DFT results

According to r2SCAN, harmonic, rock-salt tin monoarsenide [Fm-3m, no. 225] has a lowest optical phonon at Γ (negative if imaginary) by r2SCAN of 82 cm⁻¹, a highest phonon at Γ without the LO shift by r2SCAN of 82 cm⁻¹, a lowest phonon among the waves that double the cell (negative if imaginary) by r2SCAN of 50 cm⁻¹, a most imaginary phonon (negative, or 0 if there is none) by r2SCAN of 0 cm⁻¹, a top of the phonon spectrum by r2SCAN of 159 cm⁻¹ and a mean phonon frequency by r2SCAN of 109 cm⁻¹.
At the r2SCAN, harmonic level, ordered Cd0.25Zn0.75O [P3m1, no. 156] shows a lowest optical phonon at Γ (negative if imaginary) by r2SCAN of 44 cm⁻¹, a highest phonon at Γ without the LO shift by r2SCAN of 579 cm⁻¹, a lowest phonon among the waves that double the cell (negative if imaginary) by r2SCAN of 24 cm⁻¹, a most imaginary phonon (negative, or 0 if there is none) by r2SCAN of 0 cm⁻¹, a top of the phonon spectrum by r2SCAN of 581 cm⁻¹ and a mean phonon frequency by r2SCAN of 298 cm⁻¹.
According to r2SCAN+rVV10, harmonic, defect chalcopyrite cadmium indium telluride [I-4, no. 82] has a lowest optical phonon at Γ (negative if imaginary) by r2SCAN of 46 cm⁻¹, a highest phonon at Γ without the LO shift by r2SCAN of 177 cm⁻¹, a lowest phonon among the waves that double the cell (negative if imaginary) by r2SCAN of 24 cm⁻¹, a most imaginary phonon (negative, or 0 if there is none) by r2SCAN of 0 cm⁻¹, a top of the phonon spectrum by r2SCAN of 185 cm⁻¹ and a mean phonon frequency by r2SCAN of 105 cm⁻¹. As measured, CdIn2Te4 (I-42m) has a highest zone-centre phonon of 169 cm⁻¹ (infrared reflectivity).
At the r2SCAN, harmonic level, Ni2SbTe [P-6m2, no. 187] shows a lowest optical phonon at Γ (negative if imaginary) by r2SCAN of 115 cm⁻¹, a highest phonon at Γ without the LO shift by r2SCAN of 226 cm⁻¹, a lowest phonon among the waves that double the cell (negative if imaginary) by r2SCAN of 62 cm⁻¹, a most imaginary phonon (negative, or 0 if there is none) by r2SCAN of 0 cm⁻¹, a top of the phonon spectrum by r2SCAN of 236 cm⁻¹ and a mean phonon frequency by r2SCAN of 136 cm⁻¹.
According to r2SCAN, harmonic, Cu2NiO3 [I4/mmm] has a lowest optical phonon at Γ (negative if imaginary) by r2SCAN of 77 cm⁻¹, a highest phonon at Γ without the LO shift by r2SCAN of 497 cm⁻¹, a lowest phonon among the waves that double the cell (negative if imaginary) by r2SCAN of 32 cm⁻¹, a most imaginary phonon (negative, or 0 if there is none) by r2SCAN of 0 cm⁻¹, a top of the phonon spectrum by r2SCAN of 539 cm⁻¹ and a mean phonon frequency by r2SCAN of 276 cm⁻¹.
At the r2SCAN+rVV10, harmonic level, In2BiAs [I-42d, no. 122] shows a lowest optical phonon at Γ (negative if imaginary) by r2SCAN of 31 cm⁻¹, a highest phonon at Γ without the LO shift by r2SCAN of 212 cm⁻¹, a lowest phonon among the waves that double the cell (negative if imaginary) by r2SCAN of 28 cm⁻¹, a most imaginary phonon (negative, or 0 if there is none) by r2SCAN of 0 cm⁻¹, a top of the phonon spectrum by r2SCAN of 214 cm⁻¹ and a mean phonon frequency by r2SCAN of 119 cm⁻¹.
At the r2SCAN, harmonic level, MgBe2Se3 [Cmc21, no. 36] shows a lowest optical phonon at Γ (negative if imaginary) by r2SCAN of 81 cm⁻¹, a highest phonon at Γ without the LO shift by r2SCAN of 516 cm⁻¹, a lowest phonon among the waves that double the cell (negative if imaginary) by r2SCAN of 62 cm⁻¹, a most imaginary phonon (negative, or 0 if there is none) by r2SCAN of 0 cm⁻¹, a top of the phonon spectrum by r2SCAN of 545 cm⁻¹ and a mean phonon frequency by r2SCAN of 271 cm⁻¹.